Simulation summary

Compound & Symmetry & Case & expt. & Functional & Computed VBM–CBM gap [eV] \\
\hline
GeMg$_{4}$N$_{8}$Si$_{3}$ & P1 & ε = +2.4% along [010], all other strain components zero & - & optB88-vdW & 3.63 \\
HfTi3Se8 & P1 & - & - & SCAN & 0.18 \\
ordered SnSe$_{0.25}$S$_{0.75}$ & Cm & - & SnSe0.25S0.75 (alloy, orthorhombic, Pnma): smallest direct gap = 1.2 eV (film, UV-Vis transmission) & HSE06 & 1.14 \\
B$_{2}$GaP$_{3}$ & P3m1 & (0001) plane strained biaxially by +0.8% & - & r²SCAN & 0.45 \\